compound & space group & case & theory & remark & magnetic moment [μB per atom] & measured \\
\hline
ScNi5 & Cmmm & - & HSE06 & - & 0.49 & - \\
tetragonal CoNiZnSn & I-4m2 & on the lattice of CoNiZnGe & MVS & - & 0.00 & - \\
cubic Ti$_3$Cu & Fm-3m & on the lattice of Ti3Ir & HSE12s & doubtful: the cells may be in different spin or electronic states, so their differences needn't come from the stated change & 1.26 & - \\
tetragonal Sr$_4$CoCuAg$_2$N$_2$ & I4/mmm & - & r2SCAN & - & 0.15 & - \\
VHf2S2Se4 & C2 & on the lattice of SnHf2S2Se4 & r2SCAN & - & 0.12 & - \\
hexagonal AgCuMn$_2$O$_4$ & P-6m2 & - & r2SCAN & not the ground state & 1.00 & - \\
monoclinic Ni$_2$InF$_8$ & C2/m & - & HSE06 & not the ground state & 0.27 & - \\
tetragonal MgFeGa & I4mm & - & r2SCAN & not the ground state & 0.72 & - \\
hexagonal Mo$_3$Rh$_2$Co & P-6m2 & - & r2SCAN & - & 0.17 & - \\
Hf2TiMnAl3 & P6mm & - & PBEsol & - & 0.16 & - \\
YMn2Ga2 & I4/mmm, tetragonal & - & BEEF-vdW & not the ground state & 1.02 & - \\
tetragonal MoCo$_4$Al$_3$ & P4/mmm & - & mTASK & - & 0.40 & - \\
tetragonal PrIrSi & P4/nmm & - & HSE06 & - & 0.72 & - \\
trigonal Pb$_3$FeNb$_2$O$_9$ & P-3m1 & on the lattice of Ba3FeNb2O9 & PBEsol & - & 0.27 & - \\
CoNiAg4 & P4/mmm & - & BLYP & - & 0.28 & - \\
perovskite SrFeO$_3$ & - & - & PBEsol & - & 0.69 & saturation moment per atom = 0.7 μB (in a saturating field, 4 K, pulsed-field magnetization along [111]) \\
rhombohedral VGaF$_6$ & R-3 & - & SCAN+rVV10 & - & 0.25 & - \\
tetragonal ordered MnRu$_2$Al$_{1.5}$In$_{1.5}$ & I4/mmm & - & mBEEF & - & 0.63 & - \\
triclinic K$_4$CuP$_2$S$_8$ & P-1 & - & r²SCAN+rVV10 & - & 0.07 & - \\
orthorhombic FeNi$_4$ & Immm & +3% biaxial strain in the (100) plane & PBEsol & - & 1.05 & unstrained Fe0.2Ni0.8 (alloy, Fm-3m): saturation moment per atom = 1.03 μB (magnetisation) \\
orthorhombic Zr$_2$Co$_2$Au & Immm & - & r2SCAN & - & 0.15 & - \\
orthorhombic FeAu$_5$ & Cmmm & on the lattice of PdAu5 & r2SCAN & - & 0.56 & - \\
cubic Ti$_6$Al$_2$C & Fm-3m & - & WC & - & 0.15 & - \\
tetragonal Ca$_2$VO$_4$ & I4/mmm & - & PBEsol+SOC & - & 0.11 & - \\
YTiInAl & P4mm & - & r2SCAN & not the ground state & 0.26 & - \\
tetragonal MnPt$_8$ & I4/mmm & +4.5% shear strain between [100] and [001] & vdW-DF-cx & - & 0.49 & - \\
monoclinic NiWO$_4$ & P2/c & +1.5% biaxial strain in the (010) plane, other dimensions held & SCAN+rVV10 & not the ground state & 0.33 & - \\
hexagonal Nd$_2$AuZnSi$_2$ & P-6m2 & - & PBEsol & - & 1.20 & - \\
rhombohedral InNiF$_6$ & R-3 & +1.5% uniaxial strain along [0001] & HSE06 & doubtful: the run may have ended in a false, metastable or unconverged electronic or spin state & 0.12 & - \\
orthorhombic GdScO$_3$ & - & - & BEEF-vdW & - & 1.40 & - \\
orthorhombic MnIrRhSn & Pmmm & on the lattice of MnCoIrSn & MS-B86bl & doubtful: it relaxed to a cell whose proportions differ from the given one's by over 8% & 1.17 & - \\
rhombohedral CsNdS$_2$ & R-3m & - & HSE06 & - & 0.75 & - \\